Computed values

Sc6InN7 (R-3m) by SevenNet-0 (machine-learned potential) -> min. optical phonon freq. at Γ (imag. as negative) 69.32 cm-1
PdAuAgIn (F-43m, no. 216) by LDA -> min. optical phonon freq. at Γ (imag. as negative) 116.6 cm-1
ScInN2 (P4/mmm, no. 123), +1% [001] uniaxial strain by r2SCAN -> min. optical phonon freq. at Γ (imag. as negative) 158.5 cm-1
BiRuV2O6 (R3, no. 146) by PET-OMat-S (machine-learned potential) (remark: not the ground state) -> min. optical phonon freq. at Γ (imag. as negative) 106.1 cm-1
ZrTiGe2 (P4/mmm, no. 123) by LDA -> min. optical phonon freq. at Γ (imag. as negative) 95.63 cm-1
ScYGaN3 (C2/c, no. 15) by PET-MAD-S 1.6 (machine-learned potential) -> min. optical phonon freq. at Γ (imag. as negative) -246.8 cm-1
GeSi5 (I-4m2, no. 119) by SevenNet-0 (machine-learned potential) -> min. optical phonon freq. at Γ (imag. as negative) 126.8 cm-1
AgAlSeS (I212121, no. 24), biaxial ε∥ = -1%, (001) plane by PBEsol -> min. optical phonon freq. at Γ (imag. as negative) 10.20 cm-1
Ta2NbSi3C6 (P3m1, no. 156) by PET-OMAD-S (machine-learned potential) -> min. optical phonon freq. at Γ (imag. as negative) 52.18 cm-1
cubic SrZrO3 by rigid-ion Morse (force field) -> min. optical phonon freq. at Γ (imag. as negative) 93.06 cm-1
GaNiO3 (R-3) by PET-OMat-S (machine-learned potential) (remark: not the ground state) -> min. optical phonon freq. at Γ (imag. as negative) 157.1 cm-1
cubic BaF2 by PBE -> min. optical phonon freq. at Γ (imag. as negative) 166.4 cm-1, relative permittivity εr (electronic contribution, averaged over directions) 2.328, directionally averaged long-wavelength refractive index 1.526, birefringence (ne − no) 0.000 [experiment: electronic permittivity 2.16, refractive index 1.475 (cubic, at 589 nm)]
wurtzite GaP (P63mc) by r2SCAN+D3(BJ) -> min. optical phonon freq. at Γ (imag. as negative) 79.10 cm-1
GaAlN2 (Pmc21, no. 26) by PBEsol -> min. optical phonon freq. at Γ (imag. as negative) 140.1 cm-1, relative permittivity εr (electronic contribution, averaged over directions) 5.125, directionally averaged long-wavelength refractive index 2.264 [experiment: Al0.5Ga0.5N (alloy, P63mc): electronic permittivity 4.4 (film, in the basal plane, infrared ellipsometry)]
Hg4SeTe3 (P3m1, no. 156) by PBE -> min. optical phonon freq. at Γ (imag. as negative) 17.03 cm-1
Co3Cu (P-6m2, no. 187) by PET-OMat-S (machine-learned potential) -> min. optical phonon freq. at Γ (imag. as negative) 87.98 cm-1